Formula, Space group, System, Theory, Remark, Result, lab value
InCu7O4, C2/m, "neutral O vacancy (3-fold site), 24-atom cell, from the pure elements", r²SCAN+D4, -, defect formation enthalpy ΔHf 2.53 eV, -
C, R-3m, "sheet, 2 layers", DFT (LDA), without LO-TO splitting, ω_max(Γ) 1618 cm⁻¹, -
orthorhombic TiMo2ReS8, "Pmm2, No. 25", -, PBE+D3(BJ), -, DOS near EF (about ±0.4 eV) 0.445 states/eV per atom, -
orthorhombic CsLaZnTe3, "Cmcm, No. 63", "neutral La vacancy (V_La), supercell size: 36 atoms", HSE03, -, maximum atom-resolved spin moment 0.361 μ_B, -
trigonal SrAl2Si2, "P-3m1, No. 164", "neutral Al vacancy (V_Al), 30-atom simulation cell, with respect to the elemental phases", DFT-PBE, -, defect formation enthalpy ΔHf 2.44 eV, -
2H-tungsten ditelluride, -, "2D sheet, 4 layers thick", revPBE, -, E_vac − E_CBM 3.53 eV, -
rhombohedral CaB2PtO6, "R-3, No. 148", -, DFT-PBEsol, -, calculated largest spacing between adjacent energy levels near the Fermi level 2.155 eV; calculated energy of the lowest unoccupied state relative to the highest occupied state 2.155 eV, -
tetragonal Th2SbN2, "I4/mmm, No. 139", "neutral Sb vacancy (V_Sb), 25-atom supercell at -2% (001) epitaxial strain", DFT-PBEsol, -, mean outward NN displacement Δr around the defect -0.025 Å; max. displacement of host atoms 0.109 Å, -
delta-GaSe, P63mc, "sheet, 3 layers", r²SCAN+rVV10, -, ionization potential (IP) 5.56 eV, GaSe (phase not stated): ionisation energy = 5.4 eV
hexagonal TiNbAlC, "P-6m2, No. 187", -, MACE-MPA-0 (machine-learned potential), -, compression modulus 151 GPa, "TiNbAlC (alloy, P63/mmc): bulk modulus = 183 GPa (synchrotron XRD in diamond anvil cell)"
(010) FeB-type titanium monosilicide surface, "Pnma, No. 62", 7.2 Å thick, LDA (VWN), -, DOS near EF (about ±0.2 eV) 0.716 states/eV per atom, -
tetragonal HgZn3S4, "P-4m2, No. 115", "neutral Hg vacancy (V_Hg), +1.2% biaxial strain in the (001) plane of the ordered structure, 32-atom supercell, referenced to the pure elements", SevenNet-l3i5+D3(BJ) (machine-learned potential), -, defect formation enthalpy ΔHf 2.00 eV, -